DFT results

Within r2SCAN meta-GGA, Ti2ZrVGe2 [P-4m2, No. 115] (-1.5% (001) biaxial strain) (remark: without LO-TO splitting) is found to have a maximum zone-center phonon frequency (no LO-TO splitting) of 340 1/cm.
Rb4SiCN4 [C2/m, No. 12] was studied in DFT (PBEsol) (remark: doubtful), where its average ε_∞ equals 3.168 and its direction-averaged n(0) equals 1.780.
Within rev-vdW-DF2, Cu4AgIn [Cmmm, No. 65] is found to have a mean atomic volume of 14 Å3/atom.
K2H2Se [C2/c, No. 15] (at the lattice parameters of K2H2Te) was studied in r2SCAN meta-GGA, where its wavenumber of the lowest-lying optical phonon at the Brillouin zone centre (negative if imaginary) equals -106.7 1/cm.
In the lab, unstrained GaN (P63mc) shows a volume of 11.52 Å³/atom (diffraction). B1 gallium mononitride (-2% (111) biaxial strain) was studied in r2SCAN meta-GGA, where its mean atomic volume equals 9 Å3/atom.
Ag2GaAlO4 [P-6m2] was studied in PET-OMAD-S+D3(BJ) (machine-learned potential), where its elastic constant C44 equals 13.43 GPa and its Poisson's ratio (Voigt–Reuss–Hill average) equals 0.356.
InGa3P2Sb2 [R3m] (+3% shear strain between [11-20] and [1-100]) was studied in DFT (PBEsol) (remark: without LO-TO splitting), where its maximum zone-center phonon frequency (no LO-TO splitting) equals 349 1/cm.
Lu2RuP [Amm2, No. 38] was studied in HSEsol, where its DOS near E_F (about ±0.2 eV) equals 0.406 states/eV per atom and its mean magnitude of the group velocity on the Fermi surface equals 4.363 10⁵ m/s.
Cu3AuSb8 [C2/m, No. 12] was studied in SevenNet-0 (machine-learned potential) (remark: doubtful: it relaxed to a cell whose proportions differ from the given one's by over 8%), where its K_0 equals 63 GPa.
Within r2SCAN meta-GGA, HgAsP [R3m, No. 160] (remark: without LO-TO splitting) is found to have a maximum zone-center phonon frequency (no LO-TO splitting) of 427 1/cm.
AlNb2Mo3 [Cmmm, No. 65] was studied in DFT (PBEsol), where its DOS near E_F (about ±0.2 eV) equals 0.791 states/eV per atom, its Voigt–Reuss–Hill shear modulus equals 75.25 GPa, its polycrystalline Young's modulus (Hill) equals 202.0 GPa, its Poisson's ratio (Voigt–Reuss–Hill average) equals 0.342, its longitudinal sound speed in the polycrystalline material equals 5.993 km s⁻¹ and its v_t (polycrystal) equals 2.938 km s⁻¹.
IrRh3 [Pm-3m, No. 221] was studied in vdW-DF3-opt1, where its heat of formation equals 0.0 eV atom⁻¹.
Within PET-OMAD-S (machine-learned potential), SrMgAg5 [I-4m2, No. 119] (uniaxial strain ∥ [001]: +1.5%) is found to have a mean atomic volume of 20 Å3/atom.
Sc3As2Se [Immm, No. 71] was studied in DFT (PBEsol) (remark: without LO-TO splitting), where its maximum zone-center phonon frequency (no LO-TO splitting) equals 262 1/cm.
Within DFT (PBEsol), LuZn2SbSO5 [P1, No. 1] (remark: doubtful) is found to have a low-frequency dielectric constant of 18.
AlB2-type niobium diboride [P6/mmm, No. 191] (+0.8% (10-10) biaxial strain) was studied in r2SCAN meta-GGA (remark: without LO-TO splitting), where its maximum zone-center phonon frequency (no LO-TO splitting) equals 802 1/cm.
Within DFT (PBEsol), IrRhZnGa [F-43m, No. 216] is found to have a wavenumber of the lowest-lying optical phonon at the Brillouin zone centre (negative if imaginary) of 161.9 1/cm, a λ of 0.107 and a mean free path of electrons at room temperature of 37.54 nm.
Sc2YGaN4 [C2/m] was studied in r2SCAN+SOC, where its electron effective mass m* equals 0.36 m_0.
Within MS0, Hf2ZrSiO8 [I-4, No. 82] is found to have a mean atomic volume of 11 Å3/atom.
In experiments on CsNO2 (Pm-3m), the formation enthalpy is -85 kcal/mol (298 K). CsNO2 (caesium nitrite) [Imm2, No. 44] was studied in SevenNet-0 (machine-learned potential), where its heat of formation equals -1.0 eV atom⁻¹.
Within DFT (PBEsol), TiW2RuN4 [P-3m1, No. 164] is found to have a DOS near E_F (about ±0.2 eV) of 0.614 states/eV per atom.
Within HSE06 hybrid DFT, CuAgZnSiSTe3 [P1, No. 1] (+1.6% (001) biaxial strain, out-of-plane dimension fixed) (remark: without LO-TO splitting) is found to have a maximum zone-center phonon frequency (no LO-TO splitting) of 433 1/cm.
Within r2SCAN meta-GGA, MgCd2ZnO4 [R3m, No. 160] is found to have a wavenumber of the lowest-lying optical phonon at the Brillouin zone centre (negative if imaginary) of 28.58 1/cm.
HgGaAlTe3Se [P1] was studied in r2SCAN+D3(BJ) (remark: doubtful), where its electron effective mass m* equals 0.18 m_0.